Simulation summary

1. ordered In₀.₇₅Ga₀.₂₅Se (space group P3m1), ε_[1-100] = +2.4%, uniaxial: PBE+D3(BJ) volume 28.5 Å³/atom
2. N₄PSc₅ (space group I4/m), +1.5% (001) biaxial strain: PET-MAD-S 1.6 (machine-learned potential) volume 13.1 Å³/atom
3. ordered Sn₀.₅Ge₀.₅ (space group F-43m): rSCAN volume 28.9 Å³/atom
4. B₂C₆Cs (space group Amm2): GGA-PBE volume 15.8 Å³/atom
5. ordered W₀.₇₅Mo₀.₂₅O₃ (space group P4): GGA-PBEsol volume 13.5 Å³/atom
6. PtTe₄V (space group P2/m): PBE+D3(BJ) volume 24.7 Å³/atom
7. CaMg2Sb2 (space group P-3m1): GGA-PBE volume 28.9 Å³/atom; vs experiment: volume = 28.51 Å³/atom (diffraction)
8. cinnabar-phase mercury selenide: GGA-PBEsol volume 23.1 Å³/atom; vs experiment: HgSe (F-43m): volume = 28.15 Å³/atom (diffraction)